Simulation summary

## Ti2NbVSi4 in Pmmm, -4.5% biaxial strain in the (010) plane
TPSS results
theoretical band gap Eg: 0.00 eV

## MgVF6 in R-3
r2SCAN meta-GGA results
a-axis length: 5.064 Å
cell length c: 13.30 Å
ρ_calc: 3.190 g cm⁻³
mean nearest-neighbour distance: 1.863 Å

## ZnPb4S3Se2 in I4/mmm
HISS+SOC results
theoretical band gap Eg: 1.24 eV

## CH3N3O2Se in P-1, +1.6% biaxial strain in the (010) plane
rVV10 results
hole effective mass mh* harmonically averaged over directions: 3.748 m0
strain energy: 0.453 meV/atom
average in-plane stress (tensile positive): 0.362 GPa

## GaBN2 in Aem2
PBE0 results
theoretical smallest direct gap: 5.421 eV

## NiPt in Amm2
DFT (PBEsol) results
average volume per atom: 13.0 A^3/atom

## Cr6SnSi in R-3
r2SCAN meta-GGA results
a-axis length: 6.552 Å
cell length c: 8.026 Å
ρ_calc: 7.660 g cm⁻³

## palmierite-type Ba3Nb2O8
SevenNet-l3i5 (machine-learned potential) results
average volume per atom: 18.2 A^3/atom
expt.: volume 17.29 Å³/atom (diffraction)

## Sc2OsPd in P4/mmm
PET-OMat-S (machine-learned potential) results
C44: 54.63 GPa
ν (Hill average): 0.302
polycrystalline longitudinal sound velocity: 4.707 km/s
aggregate shear-wave velocity VS: 2.507 km/s
Debye temperature derived from elastic moduli: 321.7 K

## MgBi in P63/mmc, on the lattice of LiBi
r2SCAN meta-GGA results
avg. Fermi velocity vF: 8.627 10⁵ m/s

## Zn4Cu3 in I4/mmm, +3% uniaxial strain along [110]
r2SCAN meta-GGA results
average volume per atom: 12.9 A^3/atom

## IrCuAl2 in Cmme, -1.6% uniaxial strain along [010]
r2SCAN meta-GGA results
d_max from Al to its first coordination shell: 3.124 Å
mean ε_trans: 0.391 %